Computed values

| formula | space group | system | theory | remark | result | experiment |
|---|---|---|---|---|---|---|
| scheelite-type BaWO4 | I41/a | - | HSE06 | without LO-TO splitting | highest optical phonon frequency at Γ 959 cm^-1 | highest zone-centre phonon 924 cm⁻¹ (scheelite, tetragonal, powder, Raman) |
| Cs2SnF3Br | I4mm | - | SevenNet-0 (machine-learned potential) | - | formation energy per atom -2.30 eV per atom | - |
| brownmillerite-type Ca2Al2O5 | - | - | PBEsol | - | low-frequency dielectric constant 12.3 | - |
| PdNi2Ga | P4/mmm | +1.6% biaxial strain in the (110) plane | r²SCAN | - | electronic density of states near the Fermi level (within about 0.2 eV) 0.630 states/eV per atom; Fermi velocity averaged over the Fermi surface 2.996 10⁵ m/s; spin polarisation near the Fermi level -65.48 %; largest on-site spin moment 0.494 μB; energy relative to the unstrained structure 6.527 meV per atom; mean in-plane normal stress in the tension-positive convention 5.131 GPa | - |